Computed values

At the HSE06 level, zircon-type HfSiO$_{4}$ shows a cell parameter a of 6.560 Å, a c of 5.946 Å, a volumetric mass density of 7.024 g/cc, a ⟨d$_{NN}$⟩ of 1.703 Å and an avg. distance from Si to its 4 NNs of 1.621 Å. Experimentally, it has a = 6.573, c = 5.964 Å (hafnon) and a density of 7 g/cm³ (hafnon, zircon type).
At the r2SCAN level, C1 N1 Nb1 Zr1 (Pmma, No. 51) shows a cell parameter a of 5.426 Å, a b-axis length of 3.132 Å, a c of 5.491 Å, a volumetric mass density of 7.479 g/cc, a ⟨d$_{NN}$⟩ of 2.250 Å and an avg. distance from Nb to its 6 NNs of 2.269 Å.
At the rev-vdW-DF2 level, Ge1 Po1 Te1 (P2$_{1}$/m, No. 11) shows a cell parameter a of 6.128 Å, a b-axis length of 4.126 Å, a c of 7.224 Å, a volumetric mass density of 7.545 g/cc, a ⟨d$_{NN}$⟩ of 2.825 Å and a β angle of the conventional unit cell of 99.56 °.
According to PBEsol, Ga1 Ni1 Pt2 (I4/mmm, No. 139) has a cell parameter a of 3.917 Å, a c of 7.057 Å, a volumetric mass density of 15.90 g/cc, a ⟨d$_{NN}$⟩ of 2.636 Å and an avg. distance from Pt to its 12 NNs of 2.681 Å.
According to PBEsol, Hf1 Ni4 Pt1 (F-43m, No. 216) has a cell parameter a of 6.667 Å, a volumetric mass density of 13.63 g/cc, a ⟨d$_{NN}$⟩ of 2.484 Å and an avg. distance from Ni to its 6 NNs of 2.357 Å.
At the r2SCAN level, Co1 Ni1 Pd1 Pt3 Si6 (Pm, No. 6) shows a cell parameter a of 4.884 Å, a b-axis length of 3.313 Å, a c of 9.925 Å, a volumetric mass density of 10.11 g/cc, a ⟨d$_{NN}$⟩ of 2.367 Å and a β angle of the conventional unit cell of 90.09 °.
At the r2SCAN level, IrRh2Ga3 (P4/mmm) shows a cell parameter a of 3.009 Å, a c of 9.043 Å, a volumetric mass density of 12.32 g/cc, a ⟨d$_{NN}$⟩ of 2.602 Å and an avg. distance from Ga to its 8 NNs of 2.607 Å.
At the r2SCAN level, HfRuGe (Pnma) shows a cell parameter a of 6.431 Å, a b-axis length of 4.137 Å, a c of 7.409 Å, a volumetric mass density of 11.87 g/cc, a ⟨d$_{NN}$⟩ of 2.592 Å and an avg. distance from Hf to its 16 NNs of 3.090 Å.
According to r2SCAN, NiAuCuIn (P42/mmc) has a cell parameter a of 4.245 Å, a c of 6.564 Å, a volumetric mass density of 12.19 g/cc, a ⟨d$_{NN}$⟩ of 2.683 Å and an avg. distance from Ni to its 14 NNs of 2.860 Å.
At the r2SCAN level, Ir1 Rh1 Ta1 Zn1 (I-4m2, No. 119) shows a cell parameter a of 4.110 Å, a c of 6.977 Å, a volumetric mass density of 15.26 g/cc, a ⟨d$_{NN}$⟩ of 2.695 Å and an avg. distance from Ta to its 12 NNs of 2.766 Å.
At the r2SCAN level, oP10-CrB$_{4}$ shows a cell parameter a of 4.711 Å, a b-axis length of 5.452 Å, a c of 2.848 Å, a volumetric mass density of 4.324 g/cc, a ⟨d$_{NN}$⟩ of 1.788 Å and an avg. distance from Cr to its 12 NNs of 2.169 Å. In experiments on it, a = 4.747, b = 5.48, c = 2.868 Å (single crystal, single-crystal X-ray diffraction, on the paper's own axes) and the density is 4.25 g/cm³ (orthorhombic).
At the r2SCAN level, Al1 Co1 Pt1 Ti1 (Pmma, No. 51) shows a cell parameter a of 5.476 Å, a b-axis length of 3.679 Å, a c of 5.460 Å, a volumetric mass density of 9.932 g/cc, a ⟨d$_{NN}$⟩ of 2.554 Å and an avg. distance from Ti to its 12 NNs of 2.706 Å.
At the PBEsol level, P5 Sb1 (Cm, No. 8) shows a cell parameter a of 12.21 Å, a b-axis length of 3.573 Å, a c of 5.502 Å, a volumetric mass density of 4.058 g/cc, a ⟨d$_{NN}$⟩ of 2.316 Å and a β angle of the conventional unit cell of 109.4 °.
According to r2SCAN, Pt2Mo-type VNi$_{2}$ (Immm, No. 71) has a cell parameter a of 2.500 Å, a b-axis length of 3.536 Å, a c of 7.535 Å, a volumetric mass density of 8.394 g/cc, a ⟨d$_{NN}$⟩ of 2.495 Å and an avg. distance from V to its 12 NNs of 2.506 Å. When VNi2 (Immm) is measured, a = 2.559, b = 3.549, c = 7.641 Å (diffraction, on the paper's own axes).
At the r2SCAN level, Cu1 Rh2 W1 (I4/mmm, No. 139) shows a cell parameter a of 3.891 Å, a c of 7.237 Å, a volumetric mass density of 13.74 g/cc, a ⟨d$_{NN}$⟩ of 2.657 Å and an avg. distance from Cu to its 12 NNs of 2.688 Å.
According to HSE06+D3, a two-dimensional structure of Ni1 O2 (parallel-stacked bilayer with O directly above non-interfacial O) has a cell parameter a of 2.759 Å, a ⟨d$_{NN}$⟩ of 1.846 Å, a vertical height h between the lowest and highest atoms of 6.502 Å and a vertical separation of the two layer centers of 4.633 Å.
According to r2SCAN, Au2 In1 Zr3 (P4/mmm, No. 123) has a cell parameter a of 3.142 Å, a c of 12.37 Å, a volumetric mass density of 10.64 g/cc, a ⟨d$_{NN}$⟩ of 3.000 Å and an avg. distance from Au to its 12 NNs of 3.032 Å.
At the r2SCAN level, Cs1 Mg2 Rb1 Sb2 (P4mm, No. 99) shows a cell parameter a of 4.916 Å, a c of 8.846 Å, a volumetric mass density of 3.966 g/cc, a ⟨d$_{NN}$⟩ of 3.218 Å and an avg. distance from Mg to its 4 NNs of 2.935 Å.
According to r2SCAN, TiRh3 (Pm-3m) has a cell parameter a of 3.825 Å, a volumetric mass density of 10.58 g/cc, a ⟨d$_{NN}$⟩ of 2.705 Å and an avg. distance from Rh to its 12 NNs of 2.705 Å. Experimentally, TiRh3 (Pm-3m) has a = 3.823 Å (L1_2) and a density of 10.51 g/cm³.
According to r2SCAN, wolframite-type MgMoO$_{4}$ has a cell parameter a of 4.682 Å, a b-axis length of 5.694 Å, a c of 4.888 Å, a volumetric mass density of 4.696 g/cc, a ⟨d$_{NN}$⟩ of 1.858 Å and a β angle of the conventional unit cell of 90.03 °.
At the r2SCAN level, Ge3SSeTe (Imm2) shows a cell parameter a of 3.907 Å, a b-axis length of 5.752 Å, a c of 12.93 Å, a volumetric mass density of 5.217 g/cc, a ⟨d$_{NN}$⟩ of 2.607 Å and an avg. distance from Ge to its 6 NNs of 2.920 Å.
At the r2SCAN level, GeSe2 (I-42d) shows a cell parameter a of 5.948 Å, a c of 9.543 Å, a volumetric mass density of 4.536 g/cc, a ⟨d$_{NN}$⟩ of 2.372 Å and an avg. distance from Ge to its 4 NNs of 2.372 Å. Experiment gives it a = 5.731, c = 9.691 Å (powder X-ray diffraction). Experiment gives GeSe2 (amorphous) a density of 4.16 g/cm³ (293 K).
According to PBEsol, Co2FeAl (Fm-3m) has a cell parameter a of 5.624 Å, a volumetric mass density of 7.494 g/cc, a ⟨d$_{NN}$⟩ of 2.435 Å and an avg. distance from Al to its 8 NNs of 2.435 Å. Experiment gives it a = 5.73 Å (298 K).
At the HSE06 level, ZnIn2GeAs4 (I-42m) shows a cell parameter a of 5.897 Å, a c of 11.75 Å, a volumetric mass density of 5.424 g/cc, a ⟨d$_{NN}$⟩ of 2.504 Å and an avg. distance from As to its 4 NNs of 2.552 Å.
At the r2SCAN level, Fe1 Mo1 V6 (Pm-3, No. 200) shows a cell parameter a of 4.726 Å, a volumetric mass density of 7.197 g/cc, a ⟨d$_{NN}$⟩ of 2.383 Å and an avg. distance from V to its 14 NNs of 2.746 Å.
According to r²SCAN+D3(BJ), a two-dimensional structure of ordered GaTe$_{0.5}$Se$_{0.5}$ (two stacked monolayers, same orientation, selenium over hollow sites) has a cell parameter a of 3.917 Å, a ⟨d$_{NN}$⟩ of 2.496 Å, a vertical height h between the lowest and highest atoms of 13.12 Å and a vertical separation of the two layer centers of 8.275 Å.
At the HSE06 level, La1 N4 Rb2 Re1 (I-4, No. 82) shows a cell parameter a of 6.279 Å, a c of 8.861 Å, a volumetric mass density of 5.248 g/cc, a ⟨d$_{NN}$⟩ of 2.191 Å and an avg. distance from Rb to its 4 NNs of 3.045 Å.
According to r²SCAN+D3(BJ), Nb1 Te2 (P-6m2, No. 187) has a cell parameter a of 3.688 Å, a c of 27.14 Å, a volumetric mass density of 7.232 g/cc, a ⟨d$_{NN}$⟩ of 2.794 Å and an avg. distance from Nb to its 6 NNs of 2.796 Å. Measurements on Nb1 Te2 (C2/m) find a density of 7.6 g/cm³.
According to r2SCAN, Ba1 In4 P4 Sr3 (I4mm, No. 107) has a cell parameter a of 6.236 Å, a c of 18.61 Å, a volumetric mass density of 4.514 g/cc, a ⟨d$_{NN}$⟩ of 2.675 Å and an average nearest-neighbor distance for phosphorus atoms of 2.459 Å.
At the r²SCAN+D3(BJ) level, a two-dimensional structure of Hg1 Se2 Sn1 (bilayer, one layer rotated by 180°, Se directly above Sn) shows a cell parameter a of 4.212 Å, a ⟨d$_{NN}$⟩ of 2.674 Å, a vertical height h between the lowest and highest atoms of 13.16 Å and a vertical separation of the two layer centers of 8.105 Å.
According to r2SCAN, Bi2 In1 Sr1 (P4/mmm, No. 123) has a cell parameter a of 5.045 Å, a c of 4.920 Å, a volumetric mass density of 8.225 g/cc, a ⟨d$_{NN}$⟩ of 3.524 Å and an avg. distance from In to its 12 NNs of 3.538 Å.
At the r2SCAN level, Bi1 Nb1 Ti1 (P4/nmm, No. 129) shows a cell parameter a of 3.614 Å, a c of 9.063 Å, a volumetric mass density of 9.812 g/cc, a ⟨d$_{NN}$⟩ of 2.904 Å and an avg. distance from Nb to its 10 NNs of 2.995 Å.